Computed values

In the lab, Mg2Si (Fm-3m) shows a volume of 21.22 Å³/atom (diffraction). We ran revTPSS on Mg2Si (Fm-3m) and found that its volume per atom is 21.2 A^3/atom.
In experiments on Ba2EuSbO6 (Fm-3m), a = 8.489 Å (diffraction). We ran r²SCAN0 on Ba2EuSbO6 (Fm-3m) and found that its a-axis lattice constant is 8.463 angstrom.
We ran vdW-DF3-opt2 on CoLi₃MnNiO₆ (C2) and found that its formation energy per atom is -1.77 eV atom⁻¹.
We ran HSE06, corrected for spin-orbit coupling on Cs2HgSn3S8 (P212121) and found that its formation energy per atom is -0.70 eV atom⁻¹.
When Ni3O6Te (R3) is measured, the band gap is 2.6 eV (single crystal, optical transmittance). When Ni₃O₆Te (R3) (at the r2SCAN+U geometry) is calculated with GLLB-SC, the calculated smallest direct band-gap energy Eg,dir is 2.55 eV.
Experiment gives Fe3Si (Fm-3m) an ordered moment of 1.35 μB (DO3 ordered, for Fe, polarized neutron diffraction). When D03 Fe₃Si is calculated with r2SCAN, the spin moment at the Fe site is 2.65 Bohr magnetons.
We ran PBE+U on Yb2Ni12P7 (P-6) and found that its net spin moment is 0.10 μB per atom.
When 6H-B phase of Ba₃NiO₉Sb₂ is calculated with r²SCAN+D4, the formation energy per atom is -2.30 eV atom⁻¹.
In the lab, La2O3 (Ia-3) shows a = 11.309 Å (cubic, powder, 298 K, minority phase in V-Fe-Ti-Cr-La alloy, 5 at% La, XRD Rietveld refinement). We ran rev-vdW-DF2 on bixbyite La₂O₃ and found that its a-axis lattice constant is 11.352 angstrom.
In experiments on CdCs2Ge3Se8 (P212121), a = 7.705, b = 12.682, c = 17.821 Å (293 K, diffraction, on the paper's own axes). We ran MS2 on CdCs₂Ge₃Se₈ (P2₁2₁2₁) and found that its a-axis lattice constant is 7.789 angstrom, its lattice parameter b is 13.288 angstrom and its c is 17.939 angstrom.
When vacancy-ordered double perovskite Cs₂I₆Te is calculated with r²SCANh, the volume per atom is 46.4 A^3/atom.
When CoPt₃ (Pm3̄m) is calculated with PBEsol, the formation energy per atom is -0.05 eV atom⁻¹.
In experiments on B4C (R-3m), the formation enthalpy is -17.1 kcal/mol (298 K). We ran r²SCANh on B₄C (Cm) and found that its formation energy per atom is -0.13 eV atom⁻¹.
In the lab, AgTi2 (I4/mmm) shows a formation enthalpy of -6.901 kJ/mol, or -0.02384 eV/atom (powder, direct synthesis calorimetry). When AgTi₂ (I4/mmm) is calculated with HSE06, the formation energy per atom is -0.01 eV atom⁻¹.
Measurements on Co2TiSi (Fm-3m) find a saturation moment per atom of 0.49 μB (L2_1 Heusler, 5 K, SQUID magnetometry). We ran HSE06+D3 on Co2TiSi (Fm-3m) and found that its net spin moment is 0.50 μB per atom.
In experiments on CoO (Fm-3m), the formation enthalpy is -239.3 kJ/mol (cubic, 298 K). We ran PBEsol on rock salt CoO and found that its formation energy per atom is -0.64 eV atom⁻¹.